According to PET-OMat-S (machine-learned potential), monoclinic arsenic dioxide (AsO₂) in C2/c has a volume of 11.0 A^3/atom. Measurements on AsO2 (Pnma) find a volume of 13.63 Å³/atom (diffraction).

According to PET-MAD-S 1.6 (machine-learned potential), RbCsPtC2 in P3m1 has a volume of 27.4 A^3/atom.